Calculated properties

crystal; symmetry; system; theory; remark; result; lab value
disilicon dinitride oxide (Si2N2O); Cmc21, #36; [001], [100] shear strain component = +1.5%; HSE06@PBE; -; calculated smallest direct gap 6.393 eV; -
ordered WSe1.5Te0.5; P3m1, #156; (0001) in-plane biaxial strain of +0.5%; rev-vdW-DF2; -; "hole mass (harmonic mean over directions) 0.993 m_e; energy relative to the unstrained cell 0.634 meV/atom; mean in-plane stress, positive in tension 0.995 GPa"; -
indium antimonide (InSb); -; -; PET-MAD-S 1.6 (machine-learned potential); -; "Vickers hardness (empirical estimate) 3.229 GPa; longitudinal speed of sound in a polycrystal 3.605 km/s; transverse speed of sound in a polycrystal 1.951 km/s; elastic Debye temperature 198.2 K"; Knoop hardness = 2.2 GPa, longitudinal speed of sound = 3.66 km/s (298 K), transverse speed of sound = 1.91 km/s (293 K), Debye temperature = 203 K
MgZnO2; R3m; +1.2% biaxial strain in the (0001) plane; r2SCAN+D3(BJ)-ATM; -; calculated smallest direct gap 2.206 eV; MgZnO2 (alloy, P63mc): band gap = 4.5 eV (film)
lithium niobate (LiNbO3); C2/m, #12; (001) in-plane biaxial strain of +0.5%; PBE; -; hole mass (harmonic mean over directions) 1.524 m_e; -
Cd3PSb; Pmm2, #25; -; PBEsol; -; "lattice constant a 4.293 Å; lattice constant b 4.547 Å; lattice constant c 6.710 Å; density 6.211 g/cm³; mean distance to the nearest neighbour 2.709 Å"; -
W3Ti; C2/m, #12; uniaxial strain ∥ [010]: +2%; r2SCAN; -; "density of states within about 0.2 eV of the Fermi level 0.690 states/eV per atom; energy relative to the unstrained cell 4.565 meV/atom; uniaxial stress, positive in tension 4.728 GPa"; -
Ge3SSeTe; Cm, #8; -; PET-MAD-S 1.6 (machine-learned potential); -; "shear modulus (Hill average) 19.03 GPa; Young's modulus (Hill average) 46.47 GPa; Poisson's ratio (Hill average) 0.221; longitudinal speed of sound in a polycrystal 3.213 km/s; transverse speed of sound in a polycrystal 1.923 km/s; elastic Debye temperature 218.0 K"; -
stishovite (silica); P42/mnm, #136; at 12 GPa; GW (G₀W₀@PBE); -; calculated smallest direct gap 8.512 eV; SiO2 (P42/mnm) at ambient pressure: optical gap = 8.75 eV (single crystal, 290 K, optical absorption threshold)
ordered Sn0.2Si0.8C; R3m, #160; -; PBE; -; formation energy 0.05 eV/atom; -
Cu2HfVO4; P4/mmm; -; PBEsol; -; formation energy -1.57 eV/atom; -
FeLiN; P63mc, #186; uniaxial strain ∥ [0001]: -1.5%; PBEsol; -; lowest optical phonon at the zone centre (negative if imaginary) 66.09 cm⁻¹; -
tetragonal bismuth oxyiodide; -; biaxially strained by +1.6% in the (001) plane, cell otherwise fixed; LDA; -; calculated smallest direct gap 1.488 eV; unstrained BiOI (P4/nmm): smallest direct gap = 1.94 eV (298 K, optical absorption)
NaCl-type lutetium monoselenide; -; -; r2SCAN; -; volume 21.9 Å³/atom; volume = 21.67 Å³/atom (diffraction)
molybdenum disilicide (MoSi2); Fm-3m, #225; -; LDA; -; "density of states within about 0.2 eV of the Fermi level 0.768 states/eV per atom; mean Fermi velocity 4.565 10⁵ m/s; energy relative to the P6222 structure 841.5 meV/atom"; -
HfZrN2Br2; -; sheet, +1.5% uniaxial strain in its plane, at right angles to a shortest lattice vector; LDA; -; ionization energy 6.42 eV; -
RuTiSr2S6; I4/m, #87; -; PBE; -; volume 20.5 Å³/atom; -
2H-tungsten ditelluride; -; -; optB88-vdW; -; volume 26.8 Å³/atom; -
BiSbTe3; -; ultrathin sheet, +1.5% in-plane uniaxial strain perpendicular to the shortest lattice vector, other dimensions fixed; PBE+D4; -; electron affinity 4.37 eV; -
CdZnTe2; P3m1; -; PET-OMat-S (machine-learned potential); without LO-TO splitting; highest zone-center phonon frequency 164 cm-1; -
FeVC; P3m1, #156; -; PBEsol; doubtful; spin polarisation near the Fermi level 13.48 %; -
Pb2Si3CGe4; R3m, #160; -; PET-MAD-S 1.6 (machine-learned potential); -; "shear modulus (Hill average) 19.02 GPa; Young's modulus (Hill average) 51.73 GPa; elastic constant C11 75.21 GPa; elastic constant C12 53.00 GPa; elastic constant C13 46.17 GPa; elastic constant C33 121.3 GPa"; -
MoZrS5; Pm, #6; -; LDA; doubtful: the cell's symmetry or starting geometry may have kept it from a lower structure; volume 22.2 Å³/atom; -
cubic diamond (carbon); -; uniaxial strain ∥ [001]: -2%; PBE; -; lowest optical phonon at the zone centre (negative if imaginary) 1308 cm⁻¹; -